When LaNiO3 in R-3c (+1.2% uniaxial strain along [1-100]) is calculated with optB88-vdW, the calculated band gap is 0.00 eV. Experiment gives unstrained LaNiO3 (R-3c) a band gap of 0 eV (a metal, no gap).

When hexagonal CsRbLa2O4 in P-6m2 (-2% axial strain in the [1-100] direction) is calculated with DD-RSH-CAM, the calculated band gap is 5.59 eV.

We ran rVV10 on monoclinic CH3Cl in P2_1/c (pressure: 2 GPa) and found that its calculated band gap is 5.07 eV.

We ran r2SCAN+rVV10 on SnGeSeTe in R3m and found that its calculated band gap is 0.28 eV.

When alpha-nitrogen (N) (+2.25% [001]/[110] shear strain) is calculated with DD-r2SCANH, the calculated band gap is 14.46 eV. In experiments on N2 (Pa-3), the optical gap is 8.5 eV (film, 6 K, VUV absorption).

We ran HSE06 hybrid DFT on luzonite (Cu3AsS4) and found that its calculated band gap is 0.79 eV. Measurements on it find a band gap of 1.2 eV.

When orthorhombic Li2HgSiS2Se2 in Fmm2 is calculated with DFT-LDA, the calculated band gap is 1.34 eV.

When tetragonal NbTa2Fe3 in P4/mmm is calculated with DFT-LDA, the calculated band gap is 0.00 eV.

We ran PBEsol+DMFT on tetragonal Ti2Ru2CoCuAl2 in P-4m2 and found that its calculated band gap is 0.00 eV.

We ran HISS on cubic PtNi3Al4 in Im-3m and found that its calculated band gap is 0.00 eV.

We ran r2SCAN meta-GGA on Zr6TiV3Ag2 in I4mm (remark: doubtful) and found that its calculated band gap is 0.00 eV.

We ran r2SCAN meta-GGA on B11 TiAg in P4/nmm (+0.8% uniaxial strain along [110]) and found that its calculated band gap is 0.00 eV.